## monoclinic bismuth orthotantalate (BiTaO4) [C2/c]
PBEsol results
one-third of the trace of the high-frequency dielectric tensor: 6.372
n_∞ (orientational average): 2.524

## tetragonal Al3GaGd [I4mm]
HSE03 results
lowest Γ-point phonon frequency excluding acoustic modes (imaginary reported as negative): 91.77 cm-1

## monoclinic CdAu2SiSe2Te2 [C2]
PBEsol results
remark: without LO-TO splitting
highest optical phonon frequency at Γ: 385 cm-1

## tetragonal Au2Y [I4/mmm]
PBEsol results
near-Fermi-level density of states (DOS, window half-width ≈ 0.2 eV): 0.357 states/eV per atom
average v_F: 6.636 10⁵ m/s
direction-averaged ω_p: 4.864 eV
ab-plane unscreened plasma frequency: 4.838 eV
unscreened plasma frequency along c: 4.915 eV
mean ρ_0 × λ over crystal directions: 15.49 10⁻¹⁶ Ω m²

## monoclinic ordered In0.6Ga0.2Al0.2P [Cm]
r2SCAN results
shortest P–X distance (X in the first shell): 2.360 Å
largest P–ligand distance in the first coordination shell: 2.570 Å

## orthorhombic ordered Sn0.25Si0.25Ge0.5 [Pmm2], uniaxial strain ∥ [100]: -2.4%, transverse dimensions constant
r2SCAN results
⟨d_NN⟩: 2.469 Å
shortest Si–X distance (X in the first shell): 2.418 Å
largest Si–ligand distance in the first coordination shell: 2.565 Å

## tetragonal Na2TeCl4I2 [I4/m]
HSE06 results
calculated bandgap energy: 1.67 eV

## Ba6S5Te [C2/m]
r2SCAN results
enthalpy of formation: -2.37 eV/atom

## tetragonal K2CsOCl [P4/mbm]
r2SCAN results
remark: doubtful
one-third of the trace of the high-frequency dielectric tensor: 2.726
n_∞ (orientational average): 1.651

## cubic BiRhS [P2_13]
r2SCAN results
highest phonon frequency at q = 0 for the cell used in the calculation: 312.0 cm-1

## wurtzite InSb [P63mc], +5.4% shear strain between [1-100] and [0001]
r2SCAN results
remark: without LO-TO splitting
highest optical phonon frequency at Γ: 176 cm-1
measured: unstrained InSb (zinc blende, F-43m): highest zone-centre phonon = 180 cm⁻¹ (Raman spectroscopy)

## rhombohedral NbLaBa2O6 [R-3], under biaxial strain of -1.6% in the (0001) plane
r2SCAN results
lowest Γ-point phonon frequency excluding acoustic modes (imaginary reported as negative): -52.52 cm-1
one-third of the trace of the high-frequency dielectric tensor: 4.489
n_∞ (orientational average): 2.119
n_e − n_o: -0.023